At the r2SCAN+SOC level, the (100) facet of SrMg<sub>4</sub>Ga<sub>2</sub> (Cmmm) (film thickness 9.0 Å) shows a workfunction of 3.34 eV.
At the optPBE-vdW level, the (110) facet of TaMn (Pm-3m) (film thickness 6.4 Å) shows a workfunction of 4.85 eV.
At the vdW-DF level, the (0001) facet of 9R lithium (film thickness 14.9 Å) shows a workfunction of 2.61 eV. As measured, Li (Im-3m) has a work function of 2.93 eV.
According to WC, the (10-10) surface of Zr3Rh2AuAl3 (P-62m) (12.5 Å film) has a workfunction of 3.56 eV.
According to DFT-HSE06, the (110) surface of Mg4ScSe5 (I4/mmm) (10.8 Å film) has a workfunction of 2.70 eV.
According to DFT-HSE06, a (100) film of SrAu4ZnIn (about 7 Å thick, with Pt for the outermost Au) has a workfunction of 3.78 eV.
At the DFT-r2SCAN level, the (111) facet of Co<sub>3</sub>Si (Pm-3m) (film thickness 11.9 Å) shows a workfunction of 4.91 eV.
According to DFT-PBEsol, a thin film exposing the (0001) face of ScZr<sub>3</sub>In<sub>3</sub> (thickness t ≈ 12 Å (ordered-cell indices), Al substitution at the outermost In sites) has a workfunction of 3.92 eV.
At the rMS-RPBEl level, a thin film exposing the (11-20) face of vanadium monoxide (VO) (around 9 Å in thickness) (remark: doubtful: the cells may be in different spin or electronic states, so their differences needn't come from the stated change) shows a workfunction of 2.78 eV.
According to MS-PBEl, a (001) film of MgScNi (about 8 Å thick (on the ordered crystal's own axes), with Cd for the outermost Mg) has a workfunction of 3.58 eV.
At the r2SCAN+rVV10 level, the (11-20) facet of Hf<sub>2</sub>PdNi<sub>3</sub>Al<sub>2</sub> (P3m1) (film thickness 10.2 Å) shows a workfunction of 4.53 eV.
At the r2SCAN+D3(BJ)-ATM level, the (100) facet of V<sub>7</sub>Mo<sub>2</sub> (C2/m) (film thickness 4.5 Å) shows a workfunction of 3.64 eV.
At the r2SCAN+SOC level, neutral V<sub>Ta</sub> (11-fold site) in a sheet of Ta<sub>2</sub>Te<sub>3</sub> (cell size N<sub>atoms</sub> = 30) (remark: doubtful) shows a workfunction of 4.63 eV.
According to LAK, the (110) facet of RhAsP (P2<sub>1</sub>/c) (film thickness 8.0 Å) has a workfunction of 4.69 eV.
At the DFT-r2SCAN level, the (001) facet of ScNi<sub>4</sub>As<sub>2</sub> (P4<sub>2</sub>/mnm) (film thickness 9.3 Å) shows a workfunction of 4.52 eV.
According to DFT-HSE06, the (001) facet of Nb<sub>2</sub>Pt<sub>3</sub> (Immm) (film thickness 21.2 Å) has a workfunction of 5.33 eV.
At the optPBE-vdW level, the (100) facet of CrCoPt<sub>2</sub> (I4/mmm) (film thickness 5.6 Å) (remark: not the ground state) shows a workfunction of 5.20 eV.
According to r2SCAN+rVV10, the (100) surface of RuRhNi2 (I-4m2) (5.4 Å film) has a workfunction of 5.02 eV.
According to DFT-r2SCAN, the (010) facet of CuGe<sub>2</sub>As<sub>3</sub> (Cc) (film thickness 17.8 Å) has a workfunction of 4.74 eV.
At the DFT-PBEsol level, the (11-20) facet of Zr<sub>2</sub>Mo<sub>2</sub>C<sub>3</sub> (R3m) (film thickness 6.3 Å) shows a workfunction of 3.47 eV.
According to DFT-HSE06, the (10-10) facet of TaCrGe (P-62m) (film thickness 5.8 Å) has a workfunction of 4.33 eV.
At the DFT-HSE06 level, the (10-10) facet of Zr<sub>6</sub>PdTe<sub>2</sub> (P-62m) (film thickness 13.3 Å) shows a workfunction of 3.73 eV.
At the DFT (LDA) level, the (101) facet of RhPd<sub>5</sub> (P4/mmm) (film thickness 10.6 Å) shows a workfunction of 5.24 eV.
At the DFT-r2SCAN level, the (100) facet of ScRhCu<sub>2</sub> (I4/mmm) (film thickness 5.5 Å) shows a workfunction of 4.13 eV.